Simulation summary

r²SCAN run on monoclinic In₅N₃P₂ (Cm), In-site Hg (Hg_{In}) (site 3 of 5), 1 out of 15 finished: a-axis lattice constant = 6.476 Å, cell length b = 3.739 Å, unit-cell edge length c = 15.95 Å, avg. dopant–NN distance (4 neighbors) = 2.474 Å, change in cell volume per atom = -0.733 %
PBEsol run on vanadium aluminium carbide MAX phase, vanadium-site Bi (Bi_{V}), 1 out of 16 finished: energy of substitution = 6.28 eV
PBEsol run on (112̄0) rhombohedral FeCo₃Ni₃ surface (R3m), thickness t = 3.7 Å finished: surface energy γ = 2.77 J/m2
LDA run on hexagonal WMo₃S₄Se₄ (P6̄m2), neutral Se antisite on the S site (Se_{S}) (site 2 of 2), supercell size: 36 atoms, reference: pure elements (remark: doubtful: it includes the strain energy of another functional's geometry) finished: defect formation energy = 0.74 eV
HSE06 run on (001) orthorhombic Nb₆Mo₅Rh surface (Immm), thickness t = 13.5 Å (remark: doubtful: it includes the strain energy of another functional's geometry) finished: surface energy γ = 3.12 J/m2
r²SCAN+D3(BJ) run on Hf2ZrTaS8 (C2/m), neutral S vacancy (next to 2 Hf and 1 Zr), 36-atom cell finished: mean outward relaxation of the nearest neighbours around the defect = 0.311 Å, max. displacement of host atoms = 0.318 Å
r²SCAN run on hexagonal Mg₃Y₃AuCu₂ (P6̄2m) finished: DOS near E_F (about ±0.2 eV) = 0.845 states/eV per atom
r²SCAN+SOC run on tetragonal HfZrCN (P4mm), neutral missing Hf atom (V_{Hf}) (next to 4 C and 2 N), supercell size: 48 atoms, reference: pure elements (remark: doubtful: it includes the strain energy of another functional's geometry) finished: defect formation energy = 5.77 eV
rVV10 run on orthorhombic MnTeMoO₆ (P2₁2₁2) (remark: not the ground state) finished: magnetic moment per atom = 0.56 μB/atom
r²SCAN+SOC run on (110) tetragonal Pt₅Zn surface (P4/mmm), thickness t = 9.7 Å finished: work function φ = 5.43 eV
LDA run on Sc3MnAl3Si2 (P-62m) (remark: not the ground state) finished: DOS near E_F (about ±0.2 eV) = 0.661 states/eV per atom, spin polarization P close to the Fermi level = -61.95 %, maximum site-projected spin moment = 1.541 μB
HSE06 run on (100) tetragonal ThIrSi₃ surface (I4mm), thickness t = 8.5 Å finished: computed VBM–CBM gap = 0.00 eV; vs lab value: bulk ThIrSi3 (tI10, I4mm): band gap = 0 eV (a metal, no gap)
r²SCAN+D4 run on (100) orthorhombic Cd₂ZnS₃ surface (Pmn2₁), thickness t = 8.0 Å finished: surface energy γ = 0.55 J/m2
HSE06 run on orthorhombic dilithium peroxide (LiO) (Pnma), (001) face, thickness t = 12.3 Å finished: computed VBM–CBM gap = 3.98 eV; vs lab value: bulk LiO (P63/mmc): optical gap = 3.0 eV (powder, 295 K, UV/Vis diffuse reflectance)
r²SCAN run on monoclinic MgCdZnO₃ (P2/m) finished: a-axis lattice constant = 5.440 Å, cell length b = 3.128 Å, unit-cell edge length c = 7.653 Å, lattice angle β of the conventional cell = 90.22 °
r²SCAN run on monoclinic Ag₅F₆ (C2/m) (remark: doubtful: it includes the strain energy of another functional's geometry) finished: formation energy = -1.19 eV/atom